Simulation summary

Within AM05, TiNiSb [F-43m] is found to have an average volume per atom of 16.9 Å³ per atom. As measured, it has a volume of 16.87 Å³/atom (diffraction).
CuGaW2O8 [P2] (-1.5% biaxial strain in the (001) plane) was studied in DFT (PBE), where its average volume per atom equals 10.9 Å³ per atom.
TiSiC₂ [R3m, no. 160] (uniaxially strained by +2.4% along [0001]) was studied in PET-OMAD-S (machine-learned potential), where its average volume per atom equals 11.8 Å³ per atom.
B2 TiPt [Pm3̄m, no. 221] was studied in DFT (PBE), where its average volume per atom equals 16.1 Å³ per atom. In the lab, TiPt (Pm-3m) shows a volume of 16.26 Å³/atom (diffraction).